ReAlGe (I4mm), (103) surface / r²SCAN (remark: may be polar) / surface energy 2.3 J m⁻²
clinoenstatite-type MgGeO₃, (221̄) surface / r²SCAN+rVV10 / surface energy 1.3 J m⁻²
BiB₃O₆ (C2) / r²SCAN+rVV10 / bulk modulus B0 55 GPa [measured: bulk modulus = 38 GPa (high-pressure powder XRD)]
KC3O4N3 (P21/m) / HSE06 / calculated energy gap 4.4 eV
YIr3B2 (P6/mmm), (11-21) surface / r²SCAN / adsorption energy E_ads of O at the r2SCAN level -1.37 eV / adsorption energy E_ads of C at the r2SCAN level 1.68 eV / difference in adsorption energies (C minus O) at the r²SCAN level 3.056 eV
Rb₆AlSb₃ (P2₁/m) / r²SCAN+rVV10 / mean atomic volume 40 Å3/atom [measured: volume = 40.44 Å³/atom (diffraction)]
BaSrMgSi₂O₇ (P2₁) / HSE06 / calculated minimum direct band gap 6.43 eV
Co₂NiSi₂ (Pmma) / r²SCAN / formation enthalpy -0.4 eV/atom
Ho₅In₂Te₂ (Cmce) / r²SCAN (remark: 4f moments left out) / maximum local magnetic moment 0.32 μB / magnetisation μ0M 0.14 T / absolute DOS spin polarization at EF 70 % / magnetic energy difference ΔE = E_other − EFM (lowest-energy other order) 13 meV per magnetic atom
ZnTi₃N₂ (P6₃/mmc) / GGA-PBEsol / crystal density 5.64 g/cm3 / E_hull (compound itself excluded from the hull) 43 meV atom⁻¹ / N(EF) 0.36 per eV per atom
KCu2VS4 (Ama2) / HSE06 / mean atomic volume 23 Å3/atom
Ag₂MgSiSe₄ (I4̄2m), neutral selenium vacancy / r²SCAN+rVV10 / change in net magnetic moment per vacancy 0.00 μB